Computed values

formula & space group & case & functional & remark & result & experiment \\
\hline
Cu2 In2 S1 Se1 Te2 & No. 5 & - & r2SCAN meta-GGA & - & calculated E$_{g}$ 0.21 eV & - \\
RbZnSb & P$\bar{6}$m2 & - & DFT (PBEsol) & - & electron band mass 0.05 m_0 & - \\
W5Al & Cmmm & - & DFT (PBEsol) & - & volume 15.5 Å^3/atom & - \\
ZnGeO3 & Amm2 & - & AFQMC & - & atomisation energy per atom 4.476 eV atom⁻¹ & - \\
NiCuAl$_{2}$ & R3m & - & DFT-LDA & - & volume 12.7 Å^3/atom & - \\
Co7Ag & Fm-3m & - & r2SCAN meta-GGA & - & lowest optical-branch frequency at the BZ center (negative for an imaginary mode) 92.58 cm-1 & - \\
Co$_{7}$Al & Fm$\bar{3}$m & +1.5% [001] uniaxial strain, lateral dimensions fixed & PET-OMat-S (machine-learned potential) & - & E$_{strain}$ 1.670 meV per atom; uniaxial stress σ (positive in tension) 3.204 GPa & - \\
WCo2 & Immm & - & PET-OMat-S (machine-learned potential) & without LO-TO splitting & top zone-centre optical mode 229 cm-1 & - \\
Pb$_{2}$SeBr$_{2}$ & R$\bar{3}$m & - & HSE06 hybrid DFT & - & calculated minimum direct energy gap 2.083 eV & - \\
pyrite-type GeN$_{2}$ & Pa$\bar{3}$ & - & DD-r²SCANH & - & calculated minimum direct energy gap 4.599 eV & - \\
ScInAl2N4 & C2/m & at 2 GPa & PET-OMat-S (machine-learned potential) & - & mean κ$_{lat}$ (T = 300 K) 11.38 W m⁻¹ K⁻¹; average lattice thermal conductivity of the isotopically pure crystal at 300 K 11.39 W m⁻¹ K⁻¹ & - \\
Sc$_{2}$Se$_{2}$Te & Immm & +1.5% equibiaxial strain in (100), other strain components zero & r2SCAN meta-GGA & - & E$_{strain}$ 4.181 meV per atom; mean in-plane stress σ$_{∥}$ (positive = tensile) 1.693 GPa & - \\
Pt$_{7}$Sn & Fm$\bar{3}$m & - & WC & - & volume 15.7 Å^3/atom & - \\
MgSc$_{2}$In & Cmcm & - & DFT (PBEsol) & - & intrinsic resistivity at 300 K 25.8 μΩ·cm & - \\
Fe$_{3}$Ge & Pm$\bar{3}$m & ε_[111] = -2%, uniaxial & DFT (PBEsol) & - & lowest optical-branch frequency at the BZ center (negative for an imaginary mode) 175.0 cm-1 & - \\
La$_{6}$Al$_{2}$O & Fm$\bar{3}$m & - & MACE-MPA-0 (machine-learned potential) & - & volume 28.3 Å^3/atom & - \\
Ba2LaS3 & P-3m1 & - & HSE06 hybrid DFT & without LO-TO splitting & top zone-centre optical mode 235 cm-1 & - \\
Cs$_{4}$CuBr$_{3}$ & Cmmm & - & BLYP+SOC & - & volume 54.8 Å^3/atom & - \\
SnBi$_{2}$Se$_{2}$Te$_{2}$ & R3m & biaxial ε$_{∥}$ = -1.6%, (0001) plane & rVV10 & - & calculated E$_{g}$ 0.00 eV & - \\
Ni5Ag & P4/mmm & on the lattice of Ni5Cu & HSE06 hybrid DFT & without LO-TO splitting & top zone-centre optical mode 325 cm-1 & - \\
Hf$_{2}$ZrVN$_{4}$ & P3m1 & using the Hf$_{2}$ZrTaN$_{4}$ cell parameters & DFT (PBEsol) & - & average DOS within approximately ±0.2 eV of the Fermi level 0.511 states/eV per atom & - \\
Rh2Ni2AsP & P4mm & - & PET-OMat-S (machine-learned potential) & - & lowest optical-branch frequency at the BZ center (negative for an imaginary mode) 96.41 cm-1 & - \\
wurtzite beryllia & - & biaxial ε$_{∥}$ = +1%, (10$\bar{1}$0) plane & MS-B86bl & - & E$_{strain}$ 1.922 meV per atom; mean in-plane stress σ$_{∥}$ (positive = tensile) 4.705 GPa & - \\
La$_{4}$Ga$_{2}$Si$_{3}$Ge$_{3}$ & C2 & - & PET-OMAD-S (machine-learned potential) & - & volume 22.1 Å^3/atom & - \\
MoPtCu & P$\bar{6}$m2 & - & PET-OMAD-S (machine-learned potential) & - & lowest optical-branch frequency at the BZ center (negative for an imaginary mode) 83.88 cm-1 & - \\
Ba$_{2}$MgCdPt$_{4}$In$_{2}$ & C222 & - & SevenNet-0 (machine-learned potential) & - & E$_{form}$ -0.71 eV atom⁻¹ & - \\
lanthanum tantalate & I4$_{1}$/a & - & r2SCAN meta-GGA & - & volume 14.1 Å^3/atom & LaTaO4 (Cmc21): volume 13.61 Å³/atom (diffraction) \\
LiY$_{2}$AuO$_{2}$Te$_{2}$ & P$\bar{4}$m2 & - & revTPSS & - & calculated E$_{g}$ 0.74 eV & - \\
ZnO & P42/mnm & - & r2SCAN meta-GGA & - & volume 12.4 Å^3/atom & ZnO (P63mc): volume 11.90 Å³/atom (298 K, diffraction) \\
In3AlP3As & Amm2 & +1.2% biaxial strain in the (010) plane & r²SCAN+D3(BJ)-ATM & - & volume 25.1 Å^3/atom & - \\
NbIr & P4/mmm & biaxial ε$_{∥}$ = -1.6%, (110) plane & PET-OMAD-S (machine-learned potential) & - & lowest optical-branch frequency at the BZ center (negative for an imaginary mode) 150.9 cm-1 & - \\
MgHgSn$_{2}$As$_{3}$P & P1 & - & DFT (PBEsol) & - & shear sound speed (polycrystalline) 2.052 km s⁻¹; Debye temperature from elastic constants 227.8 K & - \\